Calculations on HfWTi2O8 (space group Pmmm) (+0.8% biaxial strain in the (001) plane) with GGA-PBEsol yield a volume of 11.3 Å³/atom.
Calculations on trigonal N3NbZr2 (space group P-3m1) (+3.6% biaxial strain parallel to (11-20), zero out-of-plane strain) with PET-OMAD-S (machine-learned potential) yield an energy relative to the unstrained cell of 50.70 meV/atom and a mean in-plane stress, positive in tension of 18.15 GPa.
Calculations on trigonal HfS8Se2Sn4 (space group P3m1) with PET-MAD-S 1.6+D3(BJ) (machine-learned potential) yield a lowest optical phonon at the zone centre (negative if imaginary) of 14.18 cm⁻¹.
Measurements on MgTi2O5 (Cmcm) find a band gap of 3.6 eV (298 K). Calculations on orthorhombic magnesium dititanate (space group Cmc21) with r2SCAN+rVV10 yield a calculated smallest direct gap of 3.249 eV.
With GGA-PBE, we obtain for hexagonal ordered CuSe0.5Te0.5 (space group P-6m2) (uniaxial strain ε = +0.8% along [0001]) a volume of 19.1 Å³/atom.
Calculations on a sheet of SnWS2Se2 with DFT-LDA (remark: doubtful) yield a density of states within about 0.2 eV of the Fermi level of 0.313 states/eV per atom.
Measurements on Ag5Ba (P6/mmm) find a volume of 21.94 Å³/atom (diffraction). Calculations on hexagonal Ag5Ba (space group P6/mmm) with MACE-MPA-0 (machine-learned potential) yield a volume of 24.7 Å³/atom.
With r²SCAN, we obtain for rhombohedral C2TaTi (space group R-3m) a density of 9.824 g/cm³, a mean distance to the nearest neighbour of 2.198 Å, a lattice constant a of 3.118 Å, a lattice constant c of 15.23 Å and a mean distance from the Ti site to its 6 nearest neighbours of 2.193 Å.
Calculations on cubic AgMnPtSn (space group F-43m) with DFT-LDA yield a formation energy of -0.01 eV/atom.
Calculations on orthorhombic ordered Nb0.5Ta0.5Si (space group Pmm2) (uniaxial strain ε = -1% along [001]) with GGA-PBEsol yield a density of states within about 0.2 eV of the Fermi level of 0.380 states/eV per atom, a mean Fermi velocity of 6.933 10⁵ m/s, an energy relative to the unstrained cell of 0.817 meV/atom and a uniaxial stress, positive in tension of -1.683 GPa.
Calculations on tetragonal AlCa2NbO6 (space group P4/mmm) with GGA-PBE yield a bulk modulus of 171 GPa.
With PET-OMat-S (machine-learned potential), we obtain for NbMo3N4 (space group P-6m2) (-1% biaxial strain in the (10-10) plane) an energy relative to the unstrained cell of 4.540 meV/atom and a mean in-plane stress, positive in tension of -7.207 GPa.
Calculations on trigonal ordered Ge0.25Si0.75 (space group P3m1) ((0001) in-plane biaxial strain of +1.2%) with CHGNet 0.3.0 (machine-learned potential) yield a volume of 21.5 Å³/atom.
With GGA-PBE, we obtain for monoclinic PtSe2Zn (space group C2/m) a lattice constant b of 3.740 Å, a lattice constant c of 6.863 Å, a density of 8.027 g/cm³, a mean distance to the nearest neighbour of 2.436 Å and a β of the conventional cell of 116.4 °.
In experiments on Ag (Fm-3m), the volume is 17.05 Å³/atom (293 K, diffraction). Calculations on Ag (space group Im-3m) with GFN1-xTB (tight binding) yield a volume of 19.1 Å³/atom.
With GGA-PBE, we obtain for rhombohedral ordered CdSe0.5Te0.5 (space group R3m) ((0001) in-plane biaxial strain of +3%) a strain normal to the (0001) plane of -2.297 %.
Calculations on cubic PdSnTh (space group F-43m) with SevenNet-l3i5 (machine-learned potential) yield a lowest optical phonon at the zone centre (negative if imaginary) of 92.62 cm⁻¹.
Calculations on WRh3 (space group P63/mmc) with PW91 (remark: doubtful: it includes the strain energy of another functional's geometry) yield a formation energy of -0.26 eV/atom.
Experimentally, unstrained CsCdCl3 (Pm-3m) has a volume of 28.12 Å³/atom (diffraction). With GGA-PBEsol, we obtain for cubic CsCdCl3 (space group Pm-3m) (+3% biaxial strain in the (001) plane) a volume of 29.4 Å³/atom.
When BaO (Fm-3m) is measured, the longitudinal speed of sound is 4.489 km/s (rock salt, 280 K, adiabatic, Hill average of single-crystal constants, ultrasonic pulse), the transverse speed of sound is 2.476 km/s (rock salt, 296 K, adiabatic, Hill average of single-crystal constants, ultrasonic pulse) and the Debye temperature is 297 K (rock salt, 296 K, from elastic constants, Hill average of single-crystal constants). With rigid-ion Morse (force field), we obtain for NaCl-type barium monoxide a longitudinal speed of sound in a polycrystal of 3.969 km/s, a transverse speed of sound in a polycrystal of 2.186 km/s and an elastic Debye temperature of 263.6 K.
As measured, WS2 (P63/mmc) has a band gap of 1.35 eV (indirect, bulk). With rev-vdW-DF2, we obtain for 2H-tungsten disulphide (space group P63/mmc) a calculated band gap of 0.97 eV.
Calculations on cubic Hf2KLaO6 (space group Fm-3m) with AM05 yield a volume of 13.7 Å³/atom.
Calculations on ZrO2 (space group P42/nmc) (+1% uniaxial strain along [100]) with rigid-ion Morse (force field) (remark: doubtful: this method may have relaxed the cell to another structure than the given one) yield an energy relative to the unstrained cell of 1.154 meV/atom and a uniaxial stress, positive in tension of 3.321 GPa.
Calculations on Sn2SSe3 (space group P3m1) with r²SCAN (remark: doubtful: it includes the strain energy of another functional's geometry) yield a formation energy of -0.43 eV/atom.